Simulation summary

Calculations on Ni3P (space group I-4) with r2SCAN meta-GGA yield a shear modulus of 63 GPa and a Young's modulus of 173 GPa. With r2SCAN meta-GGA, we obtain for LaRuSi (space group P4/nmm, no. 129) a shear modulus of 41 GPa and a Young's modulus of 103 GPa. Calculations on chalcopyrite zinc silicon diarsenide with r2SCAN meta-GGA yield a shear modulus of 49 GPa and a Young's modulus of 121 GPa. With r2SCAN meta-GGA, we obtain for Zr3NbC4 (space group Pm-3m) a shear modulus of 189 GPa and a Young's modulus of 454 GPa. With r2SCAN meta-GGA, we obtain for Na7Al3O8 (space group P-1, no. 2) a shear modulus of 39 GPa and a Young's modulus of 99 GPa. With r2SCAN meta-GGA, we obtain for Ti3SnO8 (space group Cmmm, no. 65) a shear modulus of 112 GPa and a Young's modulus of 290 GPa. Calculations on Sc3Hf5N8 (space group R-3m, no. 166) with r2SCAN meta-GGA yield a shear modulus of 187 GPa and a Young's modulus of 451 GPa. With r2SCAN meta-GGA, we obtain for Mn3FeGe2 (space group Ibam) a shear modulus of 30 GPa and a Young's modulus of 81 GPa. With r2SCAN meta-GGA, we obtain for rock-salt CaO (space group Fm-3m) a shear modulus of 82 GPa and a Young's modulus of 200 GPa. In experiments on CaO (Fm-3m), the shear modulus is 81.2 GPa (cubic) and the Young's modulus is 200 GPa (ceramic). With r2SCAN meta-GGA, we obtain for TiMo7 (space group P4/mmm, no. 123) a shear modulus of 109 GPa and a Young's modulus of 285 GPa. With r2SCAN meta-GGA, we obtain for Sc2CuAl3 (space group R-3m, no. 166) a shear modulus of 72 GPa and a Young's modulus of 175 GPa. With r2SCAN meta-GGA, we obtain for Zr2Ga3 (space group Fdd2, no. 43) a shear modulus of 75 GPa and a Young's modulus of 187 GPa. With r2SCAN+rVV10, we obtain for Ca3Al2As4 (space group C2/c, no. 15) a shear modulus of 35 GPa and a Young's modulus of 88 GPa. With r2SCAN meta-GGA, we obtain for beta-thorium disilicide a shear modulus of 51 GPa and a Young's modulus of 133 GPa. Calculations on Ba3ZnNb2O9 (space group P-3m1) with r2SCAN meta-GGA yield a shear modulus of 72 GPa and a Young's modulus of 185 GPa. Calculations on Sc6SiSe5 (space group C2/m, no. 12) with r2SCAN meta-GGA yield a shear modulus of 51 GPa and a Young's modulus of 127 GPa. Calculations on wurtzite indium monoantimonide (space group P63mc, no. 186) with r2SCAN meta-GGA yield a shear modulus of 22 GPa and a Young's modulus of 57 GPa. In experiments on InSb (F-43m), the shear modulus is 22.1 GPa (isotropic average of measured elastic constants). In experiments on InSb (zincblende, F-43m), the Young's modulus is 61.9 GPa (isotropic polycrystal average). With r2SCAN meta-GGA, we obtain for ZrGe2 (space group Cmcm) a shear modulus of 80 GPa and a Young's modulus of 194 GPa. Calculations on Ba5Nb4O15 (space group P-3m1, no. 164) with r2SCAN meta-GGA yield a shear modulus of 63 GPa and a Young's modulus of 161 GPa. Calculations on Ca6Sn2O (space group Fm-3m, no. 225) with r2SCAN meta-GGA yield a shear modulus of 39 GPa and a Young's modulus of 91 GPa. With r2SCAN meta-GGA, we obtain for 2H-copper scandium oxide (space group P63/mmc, no. 194) a shear modulus of 49 GPa and a Young's modulus of 133 GPa. With r2SCAN meta-GGA, we obtain for orthorhombic LaInO3 (space group Pnma) a shear modulus of 63 GPa and a Young's modulus of 167 GPa. Calculations on CuGePSe (space group Pca21, no. 29) with r2SCAN meta-GGA yield a shear modulus of 41 GPa and a Young's modulus of 105 GPa. Calculations on Sc3FeC4 (space group Immm, no. 71) with r2SCAN meta-GGA yield a shear modulus of 128 GPa and a Young's modulus of 308 GPa. Calculations on Rh2Si (space group Pnma, no. 62) with r2SCAN meta-GGA yield a shear modulus of 80 GPa and a Young's modulus of 217 GPa. Calculations on Y2Ni3B6 (space group Cmmm, no. 65) with r2SCAN meta-GGA yield a shear modulus of 147 GPa and a Young's modulus of 353 GPa. Calculations on VGe (space group P213, no. 198) with r2SCAN meta-GGA yield a shear modulus of 79 GPa and a Young's modulus of 204 GPa. Calculations on Ba4Te2I3 (space group Immm, no. 71) with r2SCAN meta-GGA yield a shear modulus of 8 GPa and a Young's modulus of 22 GPa. Calculations on AsSe2 (space group C2, no. 5) with r2SCAN+D4 yield a shear modulus of 9 GPa and a Young's modulus of 22 GPa. With DFT (PBEsol), we obtain for MnNi12Sb3 (space group P4/mmm, no. 123) a shear modulus of 83 GPa and a Young's modulus of 219 GPa. Calculations on In2AlN3 (space group Cmc21) with r2SCAN+rVV10 yield a shear modulus of 77 GPa and a Young's modulus of 199 GPa. With r2SCAN meta-GGA, we obtain for La3Ni2B2N3 (space group I4/mmm, no. 139) a shear modulus of 72 GPa and a Young's modulus of 187 GPa.